DFT results

Task: estimate the r2SCAN result for ditungsten boride [I4/mcm, No. 140].
Answer: magnetic moment per atom 0.00 μB/atom

Q: What does G0W0 from r²SCAN (with r²SCAN's spin-orbit coupling added) give for CdAl₄As₄Se [Imm2, No. 44]?
A: The theoretical direct bandgap Eg,dir (G0W0 with SOC) is 2.64 eV and the theoretical minimum direct gap minus fundamental gap from G0W0 with spin-orbit coupling is 0.05 eV.

Q: What does r2SCAN give for the (001) surface of Sc2V3O8 [C2]?
A: The specific surface energy is 1.04 J m⁻².

Task: estimate the Boltzmann equation in PBEsol result for gadolinium scandate [Pnma, No. 62] (temperature: 300, grain: 20) (remark: without scattering by spins).
Answer: average lattice thermal conductivity at 300 K from the Boltzmann transport equation (PBEsol) 3.33 W m-1 K-1, lattice thermal conductivity along the least conductive direction at 300 K (BTE, PBEsol) 3.19 W m-1 K-1, κL,max/κL,min at 300 K from the PBEsol phonon BTE 1.09 and orientation-averaged lattice thermal conductivity κ_lat including grain-boundary scattering (d = 20 nm, T = 300 K, PBEsol-BTE) 1.72 W m-1 K-1
In the lab, it shows a thermal conductivity of 3.5 W/(m K) (350 K, 3-omega).

Task: estimate the r2SCAN result for LaFeSi [P4/nmm, No. 129].
Answer: mass density 5.97 g/cm^3, E_hull (compound itself excluded from the hull) 62 meV per atom, energy of cohesion 4.90 eV per atom and D(EF) 0.74 per eV per atom

Task: estimate the Boltzmann equation in r²SCAN result for HgIn2O4 [Fd-3m].
Answer: fraction of the phonon thermal conductivity carried by interband tunneling at 300 K (r2SCAN BTE) 10.26 %, lattice thermal conductivity anisotropy ratio κ_max/κ_min at 300 K (BTE, r2SCAN) 1.00, smallest principal value of the lattice thermal conductivity tensor at 300 K from the Boltzmann transport equation with r²SCAN 4.29 W m-1 K-1, average phonon linewidth-to-frequency ratio at 300 K from the Boltzmann transport equation with r2SCAN 2.31 % and Tr(κL)/3 (r2SCAN, T = 300 K) 4.29 W m-1 K-1

Task: estimate the r2SCAN result for K₃Tb(PO₄)₂(10-1) [P2₁/m, No. 11].
Answer: specific surface energy 0.45 J m⁻²

Task: estimate the r2SCAN result for LaFeTeO₆ [P-31c, No. 163].
Answer: magnetic moment per atom 0.00 μB/atom

Q: What does r²SCAN+rVV10 give for Ca₃Si₂P₄ [P2₁/c, No. 14]?
A: The r2SCAN Boltzmann-transport lattice thermal conductivity κl along the best-conducting direction at 300 K is 7.78 W m-1 K-1.

Q: What does r2SCAN give for Ti3P-type Ta₃Si?
A: The median-to-maximum ratio of the plasma frequencies along the three principal axes is 0.89, the solar absorptivity of a planar surface is 42 %, the T_vis (daylight, 10 nm thick film) is 20 %, the −Re(ε)/Im(ε) at a wavelength of 633 nm is 0.00, the optical reflectance for 633 nm light is 54 % and the absolute reflectance anisotropy between polarizations at 633 nm is 3 points.

Task: estimate the r2SCAN result for the (102) surface of CaPdBi2 [P4/nmm].
Answer: specific surface energy 0.62 J m⁻²

Q: What does linear response in r²SCAN give for Sc₄SiS₂ [Cmc2₁, No. 36] (spin-orbit: if heavy)?
A: The electron-phonon mass enhancement parameter λ at the r2SCAN level, after any spin-orbit coupling correction is 0.38.

Task: estimate the r²SCAN+rVV10 result for Cu₂CdSiSe₄ [I-42m, No. 121].
Answer: magnetic moment per atom 0.00 μB/atom

Task: estimate the HSE06 result for AgCuCdSnSe4 [I-4] (temperature: 300).
Answer: HSE06 lattice thermal conductivity κ_lat in the c direction at 300 K from the phonon Boltzmann equation 1.83 W m-1 K-1

Task: estimate the r²SCAN+rVV10 result for InSe₂ [C2/m, No. 12].
Answer: magnetic moment per atom 0.00 μB/atom

Task: estimate the r²SCAN+rVV10 result for Ca₃Ni₂Sn₇ [Cmmm, No. 65].
Answer: elastic shear modulus 24 GPa and Young's modulus E 64 GPa

Q: What does HSE06 give for Y3Sc2Al3O12 [Ia-3d]?
A: The theoretical minimum direct band gap is 6.14 eV and the theoretical band gap with SOC is 6.14 eV.
As measured, it has a band gap of 6.0 eV (garnet, 298 K).

Task: estimate the r²SCAN+rVV10 result for TaW7 [P4/mmm].
Answer: magnetic moment per atom 0.00 μB/atom

Q: What does Boltzmann equation in r²SCAN give for Ca₆Al₂O [C2/m, No. 12]?
A: The fraction of the phonon thermal conductivity carried by interband tunneling at 300 K (r2SCAN BTE) is 13.15 % and the mode-averaged phonon linewidth normalized by frequency at 300 K with the r2SCAN meta-GGA is 4.8 %.

Task: estimate the r²SCAN+DMFT at 600 K with a fixed double counting result for Co₉Si₄B₂ [I-42m, No. 121] (remark: with mostly assumed scattering).
Answer: κel (DMFT, PM phase, T = 600 K) 15.7 W m-1 K-1

Task: estimate the r2SCAN result for SrLaCuSi3 [Fmmm].
Answer: median-to-maximum ratio of the plasma frequencies along the three principal axes 0.93, solar absorptivity of a planar surface 55 %, T_vis (daylight, 10 nm thick film) 27 %, −Re(ε)/Im(ε) at a wavelength of 633 nm 0.00, optical reflectance for 633 nm light 39 % and absolute reflectance anisotropy between polarizations at 633 nm 19 points

Task: estimate the r2SCAN result for Sr₂Ta₅O₉ [P4/mmm, No. 123].
Answer: absolute reflectance anisotropy between polarizations at 633 nm 27 points, mean interband contribution to Im ε between 800 and 2500 nm 7.0, spectrally averaged (700–1350 nm) volume-normalised absorption of a small nanosphere in water 10.27 μm² per μm³ and spectrally averaged (400–700 nm) volume-normalised absorption of a small nanosphere in water 20.6 μm² per μm³

Q: What does HSE06+D3 give for aluminum monosulfide [R3m, No. 160]?
A: The E_form is -0.97 eV per atom.

Task: estimate the G0W0 from r²SCAN result for Cu₃Sn [Cmcm, No. 63].
Answer: λ_IMFP of electrons at an energy of 5 eV (G0W0) 3.32 nm

Task: estimate the HSE06 result for Rb2PO3 [C2/m].
Answer: theoretical bandgap energy 5.53 eV

Task: estimate the HSE06 result for Ga₂AlN₃ [Cmc2₁, No. 36].
Answer: theoretical bandgap energy 4.00 eV
Experimentally, Ga2AlN3 (alloy, P63mc) has a band gap of 4.09 eV (film, photoluminescence peak).

Task: estimate the an optimally tuned hybrid (PBE-based) result for aluminum antimonide.
Answer: tuned percentage of short-range HF exchange 26.8 % and spread of the Wannier function used for tuning 3.85 Å²

Q: What does Meep, on r²SCAN with the gap of HSE06 give for ilmenite-type MgSnO3 [R-3]?
A: The polarization extinction ratio (PER) of the wire grid at 248 nm is 2.3 dB and the TM transmittance of the wire-grid polarizer at 248 nm is 90 %.

Q: What does Boltzmann equation in r²SCAN give for La₂SiP [Cmcm, No. 63]?
A: The relative coherence contribution to the lattice thermal conductivity at 300 K (r2SCAN) is 0.86 % and the mode-averaged phonon linewidth normalized by frequency at 300 K with the r2SCAN meta-GGA is 0.9 %.

Task: estimate the HSE06 result for Mg₃SeS₂ [P-3m1, No. 164].
Answer: theoretical bandgap energy 2.94 eV

Q: What does r²SCAN, from the Fermi surface give for Zr4C3N [R-3m]?
A: The mean plasma energy ħω_p is 4.40 eV.

Q: What does Boltzmann equation in r²SCAN give for Rb₂CdGeTe₄ [I-42m, No. 121]?
A: The fraction of the phonon thermal conductivity carried by interband tunneling at 300 K (r2SCAN BTE) is 10.26 %, the lattice thermal conductivity anisotropy κ_max/κ_min at 300 K (r2SCAN) is 2.31, the lattice thermal conductivity along the least conductive direction at 300 K (r2SCAN) is 0.52 W m-1 K-1, the mode-averaged phonon linewidth normalized by frequency at 300 K with the r2SCAN meta-GGA is 3.2 % and the directionally averaged lattice thermal conductivity κL at 300 K from the r2SCAN phonon BTE is 0.74 W m-1 K-1.